First-principles data

Compound  Symmetry  Case  Functional  Remark  Maximum zone-center phonon frequency (no LO-TO splitting) [cm⁻¹]  experiment
ordered ScSBr0.5I0.5  Pmm2, orthorhombic  -  PET-OMat-S+D3(BJ) (machine-learned potential)  without LO-TO splitting  332  -
intermetallic VPd  Pmma, orthorhombic  ε_[100] = +1.5%, uniaxial  DFT-PBEsol  without LO-TO splitting  247  -
intermetallic SrRh3Ga2  P6/mmm, hexagonal  -  hybrid DFT (HSE06)  without LO-TO splitting  277  -
intermetallic W2Al  I4/mcm, tetragonal  -  hybrid DFT (HSE06)  without LO-TO splitting  550  -
pyrite-type O2Sn  Pa-3, cubic  -  PET-OMAD-S (machine-learned potential)  without LO-TO splitting  625  O2Sn (rutile, P42/mnm): highest zone-centre phonon 779.5 cm⁻¹ (powder, 80 K, Raman spectroscopy)
FrCs3I4  Cmmm  -  PET-MAD-S 1.6 (machine-learned potential)  without LO-TO splitting  61  -
intermetallic V2Tl  I4/mmm, tetragonal  same cell size and shape as Nb2Tl  DFT (r2SCAN)  without LO-TO splitting  226  -
ordered Ga0.5Al1.5PBi  R3m, rhombohedral  -1.5% equibiaxial strain in (0001)  DFT (r2SCAN)  without LO-TO splitting  427  -
Cu2ZnBr4 (copper zinc bromide)  P-42m, tetragonal  external pressure of 3 GPa  HISS  without LO-TO splitting  228  -
Pb2ZnSn3Se6 (lead zinc tin selenide)  C2/m, monoclinic  -  DFT (r2SCAN)  without LO-TO splitting  257  -
intermetallic Hf2IrPd  Fm-3m, cubic  same cell size and shape as Hf2MnPd  DFT-PBEsol  without LO-TO splitting  157  -
BaCaPI  R3m  -  DFT (r2SCAN)  without LO-TO splitting  236  -
MgLiCuSnS4  I-4  +3% biaxial strain in the (001) plane  hybrid DFT (HSE06)  without LO-TO splitting  362  -
SnTi3C2Ge2  Pmm2  -  DFT (r2SCAN)  doubtful: it relaxed to a cell whose proportions differ from the given one's by over 8%; without LO-TO splitting  612  -
Cr3Si-type PtTa3  -  -  PET-OMAD-S (machine-learned potential)  without LO-TO splitting  251  -
Pb3Sn2S3Se2  R3m  at 1 GPa  DFT-PBEsol  without LO-TO splitting  231  -